With DFT-r2SCAN, we obtain for alpha-SrSi2 (001) (9.8 Å slab) a surface energy of 0.9 J/m^2.
Calculations on Ca2Bi (001) (space group I4/mmm, No. 139) (8.5 Å slab) with DFT-PBE yield a surface energy of 0.4 J/m^2.
With PET-OMat-S (machine-learned potential), we obtain for Na3Pb2 (110) (space group C2/m, No. 12) (5.1 Å slab) a surface energy of 0.3 J/m^2.
With PBE+D3(BJ), we obtain for a neutral S-on-Se antisite (site 2 of 3) in In2SeS (space group Cm) (36-atom cell, from the pure elements) a ΔEf of -0.2 eV.
Calculations on a 2D sheet of Al3GaSe2S2 with DFT-PBEsol (remark: doubtful) yield an E_vac − E_CBM of 3.9 eV.
With PBE+D3(BJ), we obtain for a 2D sheet of In3Te4 (space group R-3m, No. 166) (1 monolayer) a cleavage energy Ecl of 0.5 J/m^2.
With r2SCAN+SOC, we obtain for VWN2 (100) (space group Imm2, No. 44) (8.4 Å slab) an electronic density of states near the Fermi level (within about 0.2 eV) of 0.373 states/eV per atom.
Calculations on ReCoP (010) (space group Pnma, No. 62) (5.6 Å slab) with DFT-PBEsol yield an electronic density of states near the Fermi level (within about 0.2 eV) of 1.091 states/eV per atom.
With PET-OMAD-S (machine-learned potential), we obtain for Li4CuAg3S4 (space group I-42m, No. 121) an E_form of -0.7 eV atom⁻¹.
With optB86b-vdW, we obtain for As on the Se site in skippenite (Bi2Se2Te) (space group R-3m, No. 166) (x_As = 25%) a computed largest energy gap near the Fermi level of 0.434 eV and a computed HOMO-LUMO gap of 0.000 eV. In the lab, undoped Bi2Se2Te (alloy, R-3m) shows a band gap of 0.25 eV (ARPES at 10-80 K).
With HSE06@PBE, we obtain for the (10-10) surface of wurtzite ZnO (space group P63mc) (5.6 Å film) an E_vac − E_CBM of 4.3 eV. Experimentally, it has an electron affinity of 4.6 eV (single crystal, (10-10) face, sputtered and annealed, extrapolated to time zero after annealing, ARUPS).
With DFT-PBE, we obtain for beta-LiAl an E_form of -0.2 eV atom⁻¹. In the lab, it shows a formation enthalpy of -48.6 kJ/mol (experimental value quoted from Barin's thermochemical tables).
Calculations on the (11-20) surface of ferroelectric LiTaO3 (space group R3c) (7.8 Å film) with PBE0@PBE yield an E_vac − E_CBM of 3.0 eV.
With PBE+D3(BJ), we obtain for ZrBr3 (space group P63/mcm, No. 193) (remark: doubtful) an electronic density of states near the Fermi level (within about 0.4 eV) of 0.331 states/eV per atom.
Calculations on a 2D sheet of tetradymite-type Bi2SeTe2 (3-layer-thick film) with RPBE+D3(BJ) yield an E_vac − E_CBM of 4.5 eV.
Calculations on TaNb2C3 (10-10) (space group P-3m1, No. 164) (10.9 Å slab) with DFT-PBEsol yield a surface energy of 3.5 J/m^2.
Calculations on a (100)-cut slab of In2AlN3 (around 10 Å in thickness, indices relative to the ordered structure's axes, outermost In exchanged for Ga) with DFT-PBE yield an average nearest-neighbor distance ⟨dNN⟩ of 1.947 Å, a distance between the outermost atomic planes of 7.926 Å and a nearest-neighbour separation between a substitutional atom and the host film of 1.871 Å.
With DFT-PBEsol, we obtain for orthorhombic NiGe (space group Pnma) an E_form of -0.4 eV atom⁻¹.
With GLLB-SC, we obtain for the (100) surface of beta-Ga2O3 (space group C2/m) (6.0 Å film) a computed bandgap energy of 4.7 eV. In the lab, bulk Ga2O3 (β, C2/m) shows an optical gap of 4.7 eV (single crystal, (100) face, UV transmission).
Calculations on IrCuAl2 (110) (space group P4/mmm, No. 123) (8.4 Å slab) with DFT-PBE (remark: doubtful: it includes the strain energy of another functional's geometry) yield a surface energy of 1.3 J/m^2.
Calculations on a neutral Se vacancy (next to 3 Ge and 3 Se) in GeSb2Se4 (space group R-3m) (28-atom cell) with BLYP yield an electronic density of states near the Fermi level (within about 0.4 eV) of 0.353 states/eV per atom.
With DFT-PBEsol, we obtain for ordered ZnTe0.5S0.5 (space group P-4m2, No. 115) (remark: doubtful) an average high-frequency dielectric constant of 7.878.
Calculations on Te on the Sb site in ZnSnSb2 (space group I-42d, No. 122) (sublattice concentration 1/16) with DFT (LDA) (remark: doubtful: it includes the strain energy of another functional's geometry) yield a substitution energy E_sub of 0.0 eV.
Calculations on a sheet of Ti4S4TeSe3 with DFT-PBE (remark: doubtful) yield an E_vac − E_CBM of 5.5 eV.
With DFT-PBEsol, we obtain for Al2B2PN3 (space group Fmm2, No. 42) (remark: doubtful: the cell and its end members may not have kept one structure) an AlBN2–AlBP2 mixing energy (P-4m2 endmembers as reference) of 268.5 meV/atom.
Calculations on brookite TiO2 (010) (13.8 Å slab) with PBE+U (remark: doubtful: it includes the strain energy of another functional's geometry) yield a surface energy of 1.2 J/m^2. Experimentally, TiO2 (brookite, Pbca) has a mean surface energy of 1 J/m² (calorimetry).
Calculations on a neutral Si monovacancy (site 3 of 5) in ordered Sn0.125Si0.875 (space group Pmm2, No. 25) (32-atom supercell, Si-rich conditions) with DFT-r2SCAN (remark: doubtful: it includes the strain energy of another functional's geometry) yield a ΔEf of 4.1 eV.
Calculations on YSc2In2N5 (space group I4mm, No. 107) with PET-OMat-S (machine-learned potential) yield an elastic stiffness coefficient c44 of 114.6 GPa, a Poisson's ratio (Voigt–Reuss–Hill average) of 0.238, a longitudinal sound speed in the polycrystalline material of 6.993 km s⁻¹, a polycrystalline transverse sound velocity of 4.101 km s⁻¹ and a θD from elastic constants of 577.9 K.
Calculations on LiGe2N3 (110) (space group Cmc21, No. 36) (4.8 Å slab) with DFT-PBEsol yield an ionization potential of 5.4 eV.
With MACE-MPA-0 (machine-learned potential), we obtain for neutral O at an interstitial site in TiSiC2 (space group P3m1, No. 156) (36-atom supercell, referenced to the pure elements) a ΔEf of -1.5 eV.
Calculations on HfNF (100) (space group Pmn21, No. 31) (5.0 Å slab) with DFT-PBEsol yield a computed bandgap energy of 2.2 eV.
With DFT-PBEsol, we obtain for ordered Si0.5Ge2.5N4 (space group R-3m, No. 166) a length of lattice vector a of 5.779 Å and a length of lattice vector c of 14.13 Å.